Computed values

* 8H-SiC, sheared by +5.4% between the [11-20] and [1-100] axes: GW (G0W0 from HSE06) calculated electronic band gap 2.28 eV [experimental value: unstrained SiC (8H, P63mc): band gap 2.86 eV (indirect, exciton gap)]
* Hg3Zn3S2Se4 [P3m1]: hybrid DFT (HSE06) volume 25.1 A^3/atom
* C6N6O3 [P2_1], +2.25% (001) biaxial strain, out-of-plane dimension fixed: HSE06+D3(BJ) calculated electronic band gap 3.82 eV
* ScTi2N3 [P-3m1]: r2SCAN+SOC E_f -2.04 eV per atom
* CrVO4-type PVO4 [Cmcm], uudd state: SCAN maximum local spin moment 1.846 Bohr magnetons, ΔE vs. the state converged from a ferromagnetic initial guess -13.64 meV per V atom [experimental value: PVO4 (Cmcm): ordered moment 0.8 μB (for V, 2 K, neutron powder diffraction)]
* Rb2TiBr5 [P4/mmm]: DFT (r2SCAN) theoretical density 3.518 g/cm3, mean NN distance 2.853 Å, lattice parameter a 7.565 Å, c 5.099 Å, average distance from the Br site to the atoms in its nearest-neighbour shell 2.572 Å
* C7H16F3NO3S [P-1], 0.5 GPa: r2SCAN+D3(BJ) effective mass of electrons 1.09 mₑ
* Ag2NiGeSe4 [I-4], ferromagnetic: DFT (r2SCAN) net magnetic moment μ 0.23 μB per atom
* La3Ni2S6 [I4/mmm]: DFT (PBEsol) near-Fermi-level density of states (DOS, window half-width ≈ 0.4 eV) 0.564 states/eV per atom
* SnGe3S4 [R-3m]: SevenNet-0 (machine-learned potential) E_f -0.20 eV per atom
* Rb2TaSBr5 [I4mm]: DFT (LDA) (remark: doubtful: it includes the strain energy of another functional's geometry) E_f -1.55 eV per atom
* LaZnPO [R-3m]: MACE-MPA-0 (machine-learned potential) E_f -1.98 eV per atom
* Sc2SbTe [Pmmn]: DFT (r2SCAN) volume 26.0 A^3/atom
* Pd2Ni13 [P-1], at the lattice parameters of Pd2Cu13: hybrid DFT (HSE06) calculated electronic band gap 0.00 eV
* HgZn2S2Se [P3m1]: MACE-MPA-0 (machine-learned potential) incompressibility 54 GPa
* Ta2VO6 [P42/mnm]: DFT (PBEsol) (remark: not the ground state) volume 11.3 A^3/atom [experimental value: volume 11.05 Å³/atom (diffraction)]
* Au3Bi [I4/mmm]: hybrid DFT (HSE06) near-Fermi-level density of states (DOS, window half-width ≈ 0.2 eV) 0.325 states/eV per atom, average electron speed at the Fermi level 9.407 10⁵ m/s
* C18H12ClN3O3 [P-1], 8 GPa: GW (G0W0 from r2SCAN) calculated min. direct gap 3.494 eV
* Cr7Ge [Pm-3]: DFT (PBEsol) ν_VRH 0.305, longitudinal sound velocity v_l (polycrystalline) 7.276 km/s, S-wave velocity of the polycrystalline material 3.857 km/s, θ_D from the mean sound velocity 568.6 K
* Zr2Mo3Ni [R-3m]: DFT (PBEsol) volume 16.7 A^3/atom
* Ga4Al3NP6 [R3m]: DFT (PBEsol) effective mass of electrons 0.19 mₑ
* La4AgS7 [C2/m], -1.2% biaxial strain in the (010) plane: DFT (PBEsol) E_strain 2.514 meV/atom, average in-plane stress (σ_xx + σ_yy)/2 (tensile > 0) -1.361 GPa
* YOs3B2 [P6/mmm]: r2SCAN+SOC volume 13.3 A^3/atom
* BaCrF6 [Fm-3m], parallel spins: DFT (PBEsol) near-Fermi-level density of states (DOS, window half-width ≈ 0.4 eV) 0.521 states/eV per atom, spin polarization near E_F 100 %, maximum local spin moment 1.578 Bohr magnetons
* LiCa2RuO6 [I4/m], uniaxially strained by +1.6% along [110]: DFT (r2SCAN) near-Fermi-level density of states (DOS, window half-width ≈ 0.2 eV) 0.319 states/eV per atom, spin polarization near E_F 98.11 %, maximum local spin moment 0.629 Bohr magnetons, E_strain 0.963 meV/atom, σ (uniaxial, tension positive) 1.741 GPa
* MgZr8 [P6/mmm]: DFT (PBEsol) incompressibility 93 GPa
* PtCuAl3 [I4mm]: PET-OMat-S (machine-learned potential) C11 130.6 GPa, C12 132.2 GPa, C13 97.98 GPa, C33 240.9 GPa, C44 57.83 GPa
* HfSn2S6 [C2/m]: vdW-DF (remark: doubtful: it includes the strain energy of another functional's geometry) E_f -0.87 eV per atom
* V4HfSiN2 [P-6m2]: HSE12s calculated electronic band gap 0.00 eV
* monoclinic HfO2: MACE-MPA-0 (machine-learned potential) relative energy (fluorite-type polymorph taken as zero) -72.88 meV/atom
* HfZr4Zn [P4/mmm], +0.75% biaxial strain in the (100) plane: DFT (PBEsol) volume 20.9 A^3/atom
* TcCuF6 [R-3], +1.5% (0001) biaxial strain, out-of-plane dimension fixed: SevenNet-0 (machine-learned potential) E_strain 0.550 meV/atom, average in-plane stress (σ_xx + σ_yy)/2 (tensile > 0) 0.405 GPa